With MEAM (force field), we obtain for A15 V3Co (-1% biaxial strain in the (110) plane) a strain energy Es of 2.209 meV/atom and an average in-plane stress (σxx + σyy)/2 (tensile > 0) of -2.751 GPa. Calculations on alpha-NbO2 (+1% biaxial strain in the (001) plane, other dimensions held) with vdW-DF3-opt1 yield a computed direct band gap of 0.548 eV. With DFT-LDA, we obtain for wurtzite GaP (space group P63mc) (+3% shear strain between [1-100] and [0001]) (remark: doubtful) an electron band mass of 0.17 m0. Experiment gives unstrained GaP (zincblende, F-43m) an electron mass of 0.35 m_e. With GGA-PBEsol, we obtain for the Ta-Mo compound TaMo (space group Fd-3m, cubic) (on the lattice of WMo) (remark: doubtful) a mean Fermi velocity ⟨vF⟩ of 7.526 10⁵ m/s. Calculations on silver cobalt tin sulfide (Ag2CoSnS4) (space group I-4, tetragonal) (+1% biaxial strain in the (001) plane) with GGA-PBEsol yield a max. atomic spin moment ms of 1.918 μ_B, a strain energy Es of 0.748 meV/atom and an average in-plane stress (σxx + σyy)/2 (tensile > 0) of 0.560 GPa. With GGA-PBEsol, we obtain for MnFe3Si4 (space group R3) (+1.6% biaxial strain in the (0001) plane) (remark: doubtful: the smearing may have much effect on the result) a max. atomic spin moment ms of 0.550 μ_B. With HSE, we obtain for TiNb15 (space group Pm-3m) (remark: without LO-TO splitting) a highest optical phonon frequency at Γ of 215 1/cm. Calculations on the La-Ag-Pd compound La2Ag3Pd (space group Pmm2, orthorhombic) (on the lattice of La2Ag3Ni) with r²SCAN yield a near-Fermi-level density of states (DOS, window half-width ≈ 0.2 eV) of 0.709 states/eV per atom. With Stillinger-Weber (force field), we obtain for ordered HgS0.5Te0.5 (space group R3m, rhombohedral) a cell volume per atom of 29.0 Å³/atom. With LC-ωPBE, we obtain for NaHTe (space group P4/nmm, tetragonal) a computed direct band gap of 7.945 eV and a median photon energy hν for optical transitions of 11.70 eV. With GGA-PBEsol, we obtain for ordered Sn0.5Ge0.5AlP2 (space group Fmm2, orthorhombic) a near-Fermi-level density of states (DOS, window half-width ≈ 0.2 eV) of 0.145 states/eV per atom. With GGA-PBEsol, we obtain for CdZn2SeTe2 (space group P3m1, trigonal) a bulk modulus B0 of 49 GPa. Calculations on the Au-Zn compound Au5Zn3 (space group P4/mmm, tetragonal) (at 20 GPa) with PET-OMat-S (machine-learned potential) yield a cell volume per atom of 14.7 Å³/atom. Calculations on RbAlSe2O8 (space group P-3m1, trigonal) (at 12 GPa) with PBEsol+D3 yield an electron band mass of 0.50 m0. With rVV10, we obtain for As2TeSeBr2 (space group Pm, monoclinic) (remark: without LO-TO splitting) a highest optical phonon frequency at Γ of 221 1/cm. With r2SCAN+D3(BJ), we obtain for C4H6N6O3 (space group C2/c, monoclinic) (+2.4% biaxial strain in the (001) plane, other dimensions held) a computed band gap of 2.55 eV. Calculations on lanthanum yttrium tantalum oxide (LaYTa2O8) (space group P2, monoclinic) with HSE06+BSE (remark: doubtful) yield a binding energy of the lowest Q = 0 exciton of 1.241 eV, an energy of the first bright exciton of 5.132 eV, a strong-absorption onset (α = 10 μm⁻¹) of 5.033 eV, an optical reflectance for 589 nm light of 12.92 % and a real refractive index (589 nm) of 2.122. With EAM (force field), we obtain for NiTi (space group P31m) (at 4 GPa) (remark: doubtful) a cell volume per atom of 13.7 Å³/atom. Experiment gives NiTi (P21/m) at ambient pressure a volume of 13.69 Å³/atom (diffraction). Calculations on ordered Hf0.75Zr0.25Fe (space group P4/mmm, tetragonal) (+1.12% shear strain between [110] and [001]) with GGA-PBEsol yield a near-Fermi-level density of states (DOS, window half-width ≈ 0.2 eV) of 0.461 states/eV per atom, a strain energy Es of 0.353 meV/atom and a τ_shear of 0.681 GPa. With GGA-PBEsol, we obtain for ordered In0.5Al0.5P0.5Sb0.5 (space group P-4m2, tetragonal) an elastic stiffness constant C33 of 85.49 GPa, an elastic stiffness constant C44 of 36.26 GPa, a VRH Poisson's ratio of 0.288, a HV (empirical estimate) of 4.435 GPa, a longitudinal sound velocity vl (polycrystalline) of 4.672 km/s and an isotropic aggregate VS of 2.547 km/s. With MACE-MPA-0 (machine-learned potential), we obtain for rhodium cobalt silicide (Rh4CoSi2) (space group R-3m, rhombohedral) (remark: without LO-TO splitting) a highest optical phonon frequency at Γ of 308 1/cm. Calculations on tetrataenite (NiFe) (+2.25% uniaxial strain along [110]) with CHGNet 0.3.0 (machine-learned potential) yield a cell volume per atom of 11.2 Å³/atom. In experiments on unstrained NiFe (P4/mmm), the volume is 11.49 Å³/atom (diffraction). Calculations on V2AlN (space group P63/mmc) with r²SCAN yield a density of 5.168 g/cm3, an avg. NN distance rNN of 2.172 angstrom, an a-axis length of 2.838 angstrom, a c lattice constant of 13.17 angstrom and an avg. NN distance at the V site (3 neighbors) of 1.994 angstrom. With GGA-PBEsol, we obtain for zirconium titanium chromium nitride (Zr2Ti2CrN5) (space group Cm, monoclinic) (spins parallel) a computed band gap of 0.00 eV.